BaCu(CO3)F2 (Pbcm); r2SCAN+U+rVV10; E_form: -2.4 eV atom⁻¹
CdAu2GeS4 (Pna21); r2SCAN; net spin moment: 0.0 Bohr magnetons per atom
rubidium calcium arsenide (RbCaAs) (P4/nmm); r2SCAN+rVV10; lattice thermal conductivity along the a axis at room temperature from the Boltzmann transport equation with r2SCAN: 2.23 W/(m K); BTE-calculated b-direction phonon thermal conductivity κph at room temperature in r2SCAN: 2.23 W/(m K); lattice thermal conductivity along [001] at room temperature obtained by solving the BTE with r2SCAN force constants: 1.04 W/(m K); r2SCAN BTE mean free path Λ50 at 50% thermal conductivity accumulation at room temperature: 5.5 nm; isotopically pure average lattice thermal conductivity at room temperature (r2SCAN, BTE): 1.86 W/(m K); four-phonon scattering rate of heat-carrying phonons normalized to their total rate at room temperature (Boltzmann equation, r2SCAN functional): 16.1 %
intermetallic Nd2Co2In (Cmmm); r2SCAN+DMFT at 600 K with a fixed double counting (remark: 4f levels left out); DMFT luminous transmittance of a 10 nm thick metallic film: 24 %; Eg from paramagnetic DMFT optics: 0.0 eV; ratio of DMFT to DFT optical spectral weight up to 0.5 eV: 103 %; α(5000 nm) from DMFT: 28.9 per μm; reflectance at a wavelength of 5000 nm from dynamical mean-field theory: 85 %; solar absorptance αs of a planar surface (DMFT): 38.2 %
AgCuHgSiS4 (Pc); r2SCAN+rVV10; E_form: -0.5 eV atom⁻¹
Al4CON2 (I-42m); full matrix elements in PBEsol, on HSE06's bands; full-matrix-element electron mobility: 480 cm²/(V s)
cadmium beryllium sulfide (Cd3BeS4) (I-42m); r2SCAN, quasi-harmonic to first order; r2SCAN-calculated average linear thermal expansivity at room temperature: 6.0 ×10⁻⁶ K⁻¹; average linear thermal expansion coefficient from 300 to 1000 K calculated with r2SCAN: 7.1 ×10⁻⁶ K⁻¹; Grüneisen γ (300 K, r²SCAN): 0.73; αV BT (300 K, r²SCAN): 1.21 MPa/K
sodium holmium selenide (NaHoSe2) (R-3m); r2SCAN (remark: 4f levels left out); calculated band gap: 2.3 eV
BaAg4Te3 (Cmcm); r2SCAN+rVV10; ρ_calc: 6.93 g/cm³; formation energy with respect to competing phases: 92 meV per atom; atomisation energy per atom: 3.31 eV atom⁻¹
potassium germanide (KGe) (I41/acd); AMSET without the carriers' screening of phonons (r2SCAN's bands fitted to HSE06's, with spin-orbit coupling); relative contribution of polar optical phonons to hole scattering in the pure crystal at 600 K: 99 %; AMSET peak σS² along the most favorable axis divided by σS² along the least favorable axis at equal p-type doping and 600 K: 1.3; maximum p-type power factor along the best axis at 600 K from AMSET: 1.5 μW/(cm K²); σ (p = 10¹⁹ cm⁻³, 600 K, AMSET): 5 S/cm; μp from AMSET at 600 K and 10¹⁹ holes/cm³: 3 cm²/(V s)
Co6InGa5 (P-3m1), gap: HSE06, wavelength: 365, period: 100, width: 30, height: 150; r2SCAN, with independent particles; optical constant n of the film at a wavelength of 365 nm: 2.52; film extinction coefficient at 365 nm: 1.49
CsSc(SO4)2 (P-3m1); HSE06; calculated minimum direct band gap: 6.25 eV
intermetallic Pd2CuBe (P4/mmm); r2SCAN; net spin moment: 0.0 Bohr magnetons per atom
TiNiSb (F-43m); PBEsol; E_form: -0.5 eV atom⁻¹
CsHg3Bi (I4mm); r2SCAN+rVV10; E_form: -0.2 eV atom⁻¹
Ta3AlC2 MAX phase; r2SCAN; cell volume per atom: 13 Å³/atom [experiment: volume = 13.32 Å³/atom (293 K, diffraction)]